According to vdW-DF3-opt2, 1T-TiSe2 (P-3m1) has a density of states within about 0.4 eV of the Fermi level of 0.390 states/eV per atom.
According to HSE06, Co1 Ga4 Ge4 Ni3 (No. 121) has a density of states within about 0.4 eV of the Fermi level of 0.307 states/eV per atom.
According to HSE06, Pb3Si4 (R-3m) has a density of states within about 0.4 eV of the Fermi level of 0.071 states/eV per atom.
At the BEEF-vdW level, Ca2 Mg1 Rh3 (No. 166) (remark: doubtful: the average over energy may be far from the value at the Fermi level itself, and can even change the other way) shows a density of states within about 0.4 eV of the Fermi level of 0.935 states/eV per atom.
At the PBEsol level, Au8SnSi (P-42m) shows a density of states within about 0.4 eV of the Fermi level of 0.192 states/eV per atom and a highest zone-centre vibration of the computed cell of 332.6 cm⁻¹.
At the LDA level, Co2 Ni3 Rh1 Zn6 (No. 71) shows a density of states within about 0.4 eV of the Fermi level of 0.760 states/eV per atom.
At the r2SCAN+D3(BJ) level, B4 Lu1 Y3 (No. 8) shows a density of states within about 0.4 eV of the Fermi level of 0.589 states/eV per atom and an energy of mixing from YB and LuB in the Cmcm structure of 4.308 meV/atom.
At the rVV10 level, Hf2NbTe6 (P-31m) shows a density of states within about 0.4 eV of the Fermi level of 0.572 states/eV per atom, a shear modulus (Hill average) of 20.62 GPa, a Young's modulus (Hill average) of 50.89 GPa, a highest zone-centre vibration of the computed cell of 185.0 cm⁻¹, an energy of mixing from HfTe2 and NbTe2 in the P-3m1 structure of 26.9 meV/atom and a Poisson's ratio (Hill average) of 0.234.
According to PBEsol, Ni5 Sn1 (No. 65) has a density of states within about 0.4 eV of the Fermi level of 1.358 states/eV per atom, a spin polarisation near the Fermi level of -16.06 % and a largest spin moment on one atom of 0.181 μB.
According to WC, In9 Mo2 Nb1 (No. 69) has a density of states within about 0.4 eV of the Fermi level of 0.454 states/eV per atom, a spin polarisation near the Fermi level of 19.47 % and a largest spin moment on one atom of 0.778 μB.
At the PBEsol level, Bi1 Lu1 Sc1 Te1 (No. 1) shows a density of states within about 0.4 eV of the Fermi level of 0.505 states/eV per atom, a highest zone-centre vibration of the computed cell of 197.3 cm⁻¹ and an energy of mixing from Sc2BiTe and Lu2BiTe in the R-3m structure of 1.137 meV/atom.
At the LDA level, As1 Be1 Cd1 Sb3 Sn2 (No. 8) shows a density of states within about 0.4 eV of the Fermi level of 0.138 states/eV per atom.
At the PBEsol level, cubic SiAs2 shows a density of states within about 0.4 eV of the Fermi level of 0.189 states/eV per atom.
At the PBEsol+SOC level, Mn1 N1 (No. 139) shows a density of states within about 0.4 eV of the Fermi level of 0.548 states/eV per atom, a largest spin moment on one atom of 2.897 μB and a largest orbital moment on one atom, in size of 0.004 μB. Experiment gives Mn1 N1 (theta-Mn1 N1, tetragonally distorted NaCl type, I4/mmm) an ordered moment of 3.3 μB (for Mn, 300 K, neutron powder diffraction).
At the r2SCAN+rVV10 level, Mo3 Se2 Te6 Ti1 (No. 156) (+2% uniaxial strain along [1-100], other dimensions held) shows a density of states within about 0.4 eV of the Fermi level of 0.233 states/eV per atom, an energy relative to the unstrained cell of 3.801 meV/atom and a uniaxial stress, positive in tension of 2.424 GPa.
At the r2SCAN-L level, B8 Ta3 Zn1 (No. 191) shows a density of states within about 0.4 eV of the Fermi level of 0.249 states/eV per atom.
According to rev-vdW-DF2, ordered Mo0.5W0.5TiSiGe3 (No. 5) has a density of states within about 0.4 eV of the Fermi level of 0.461 states/eV per atom.
According to optPBE-vdW, Ti2NiAl8 (P4/mmm) (on the lattice of Zr2NiAl8) has a density of states within about 0.4 eV of the Fermi level of 0.525 states/eV per atom.
According to AM05, Pd9 Ta1 V2 (No. 164) has a density of states within about 0.4 eV of the Fermi level of 0.794 states/eV per atom, a spin polarisation near the Fermi level of 82.47 % and a largest spin moment on one atom of 1.726 μB.
According to r2SCAN+D3(BJ), 1T-NbTe2 (No. 164) has a density of states within about 0.4 eV of the Fermi level of 0.577 states/eV per atom.
At the HSE06 level, C3 Hf1 Ta1 V1 (No. 164) shows a density of states within about 0.4 eV of the Fermi level of 0.233 states/eV per atom.
At the rVV10 level, Hf1 Nb1 Se8 Zr2 (No. 12) (-1% biaxial strain in the (100) plane) shows a density of states within about 0.4 eV of the Fermi level of 0.366 states/eV per atom, an energy relative to the unstrained cell of 1.369 meV/atom and a mean in-plane stress, positive in tension of -0.896 GPa.
According to r2SCAN+SOC, Nb4Rh4Sn3Sb (P-43m) (-1% biaxial strain in the (111) plane) has a density of states within about 0.4 eV of the Fermi level of 0.842 states/eV per atom, an energy relative to the unstrained cell of 3.207 meV/atom and a mean in-plane stress, positive in tension of -2.684 GPa.
According to r2SCAN+rVV10, FePt (Pmma) has a density of states within about 0.4 eV of the Fermi level of 0.700 states/eV per atom and a largest spin moment on one atom of 3.236 μB. In the lab, FePt (P4/mmm) shows an ordered moment of 2.8 μB (for Fe).
At the PBEsol+SOC level, Al1 Fe2 Pt2 (No. 12) shows a density of states within about 0.4 eV of the Fermi level of 0.791 states/eV per atom, a largest spin moment on one atom of 2.584 μB and a largest orbital moment on one atom, in size of 0.041 μB.
At the HSE06 level, BaSrCa2N8 (P2) shows a density of states within about 0.4 eV of the Fermi level of 0.361 states/eV per atom, a highest zone-centre vibration of the computed cell of 1672 cm⁻¹ and an energy of mixing from SrCaN4 and BaCaN4 in the C2 structure of 6.249 meV/atom.
At the r2SCAN level, SrCuH4 (I4/mcm) shows a density of states within about 0.4 eV of the Fermi level of 0.321 states/eV per atom.
According to r2SCAN+SOC, Er1 Mg8 Sr3 (No. 115) (remark: doubtful) has a density of states within about 0.4 eV of the Fermi level of 0.855 states/eV per atom.
At the r2SCAN+D3(BJ) level, Ta3Te2 (I4/mmm) shows a density of states within about 0.4 eV of the Fermi level of 0.510 states/eV per atom.
According to vdW-DF3-opt1, Al3 Pt2 Rh1 (No. 123) has a density of states within about 0.4 eV of the Fermi level of 0.400 states/eV per atom.
According to LDA, Co1 Fe1 Si4 (No. 97) has a density of states within about 0.4 eV of the Fermi level of 0.546 states/eV per atom.
At the AM05 level, NbVMn2 (Cmmm) shows a density of states within about 0.4 eV of the Fermi level of 0.586 states/eV per atom.